Hf3NbCN3 (P4/mmm)
functional: HISS
density of states within about 0.2 eV of the Fermi level: 0.249 states/eV per atom

La$_6$Al$_2$O (Fm$\bar{3}$m), uniaxial strain ε = +1.5% along [110]
functional: PBEsol
density of states within about 0.2 eV of the Fermi level: 1.056 states/eV per atom
energy relative to the unstrained cell: 1.211 meV/atom
uniaxial stress, positive in tension: 0.941 GPa

CuPt$_4$Al$_5$ (P4/m)
functional: TM
density of states within about 0.2 eV of the Fermi level: 0.319 states/eV per atom

Ba$_2$IrCu (R3m)
functional: LDA
density of states within about 0.2 eV of the Fermi level: 0.520 states/eV per atom
mean Fermi velocity: 2.830 10⁵ m/s

CaIr$_2$SiGe (I4mm)
functional: r2SCAN
density of states within about 0.2 eV of the Fermi level: 0.254 states/eV per atom

BaPdTe (P$\bar{6}$m2)
functional: rev-vdW-DF2
density of states within about 0.2 eV of the Fermi level: 0.136 states/eV per atom
shear modulus (Hill average): 24.14 GPa
Young's modulus (Hill average): 62.80 GPa
elastic constant C11: 99.48 GPa
elastic constant C12: 57.73 GPa
elastic constant C13: 26.11 GPa

CoGe$_2$ (Fm$\bar{3}$m)
functional: BLYP
density of states within about 0.2 eV of the Fermi level: 0.461 states/eV per atom
mean Fermi velocity: 5.962 10⁵ m/s

Ti5Mo (P-1)
functional: PBEsol
density of states within about 0.2 eV of the Fermi level: 1.245 states/eV per atom

TaNi (P4/nmm)
functional: HSE06
density of states within about 0.2 eV of the Fermi level: 0.413 states/eV per atom
mean Fermi velocity: 5.692 10⁵ m/s

Cu2Sb-type MnAlGe
functional: AM05
density of states within about 0.2 eV of the Fermi level: 0.466 states/eV per atom
spin polarisation near the Fermi level: 0.63 %
largest spin moment on one atom: 2.149 μB
experiment: ordered moment = 1.4 μB (powder, for Mn, neutron diffraction)

Ba$_2$AgAu$_4$Bi$_3$ (P$\bar{4}$m2)
functional: rev-vdW-DF2
density of states within about 0.2 eV of the Fermi level: 0.313 states/eV per atom

TiOsP (P$\bar{6}$2m)
functional: HSE06
density of states within about 0.2 eV of the Fermi level: 0.494 states/eV per atom

Mo2VRh (P4/mmm)
functional: OFR2
density of states within about 0.2 eV of the Fermi level: 1.055 states/eV per atom
mean Fermi velocity: 3.001 10⁵ m/s

YNi3Cu2 (P6/mmm)
functional: PBEsol
density of states within about 0.2 eV of the Fermi level: 0.685 states/eV per atom

Hf2NbAl (P4/mmm), on the lattice of Hf2ZrAl
functional: HSE06
density of states within about 0.2 eV of the Fermi level: 0.585 states/eV per atom
mean Fermi velocity: 4.005 10⁵ m/s

In$_3$BP$_3$As (R3m)
functional: optB86b-vdW
density of states within about 0.2 eV of the Fermi level: 0.053 states/eV per atom

ScHf$_4$Ti (Amm2), (100)-plane biaxial strain: +2.4%, cell clamped out of plane
functional: PBEsol
density of states within about 0.2 eV of the Fermi level: 0.775 states/eV per atom
energy relative to the unstrained cell: 17.10 meV/atom
mean in-plane stress, positive in tension: 5.181 GPa

ScPtCu (I4mm)
functional: HISS
density of states within about 0.2 eV of the Fermi level: 0.399 states/eV per atom
mean Fermi velocity: 5.800 10⁵ m/s

VRu2Si (Fm-3m), at 7.5 GPa
functional: r²SCAN-L
remark: not the ground state
density of states within about 0.2 eV of the Fermi level: 0.608 states/eV per atom
mean Fermi velocity: 1.983 10⁵ m/s
spin polarisation near the Fermi level: 94.90 %
largest spin moment on one atom: 0.958 μB

Ga5N2AsSb2 (R3m)
functional: r2SCAN
density of states within about 0.2 eV of the Fermi level: 0.140 states/eV per atom
elastic constant C11: 79.73 GPa
elastic constant C12: 81.56 GPa
elastic constant C13: 45.78 GPa
elastic constant C33: 162.4 GPa
elastic constant C44: 31.30 GPa

MgRh$_2$NiC (P4/mmm)
functional: HSE06
density of states within about 0.2 eV of the Fermi level: 0.077 states/eV per atom
shear modulus (Hill average): 103.2 GPa
Young's modulus (Hill average): 267.1 GPa
elastic constant C11: 410.8 GPa
elastic constant C12: 150.7 GPa
elastic constant C13: 122.8 GPa

La3Sb2Te (P-3m1)
functional: PBEsol+SOC
density of states within about 0.2 eV of the Fermi level: 0.370 states/eV per atom

CaLaIr (P3m1)
functional: LDA+SOC
density of states within about 0.2 eV of the Fermi level: 0.455 states/eV per atom
mean Fermi velocity: 3.094 10⁵ m/s

VZr$_2$S$_3$Se$_3$ (P3m1)
functional: rVV10+SOC
density of states within about 0.2 eV of the Fermi level: 0.289 states/eV per atom
largest spin moment on one atom: 1.253 μB
largest orbital moment on one atom, in size: 0.019 μB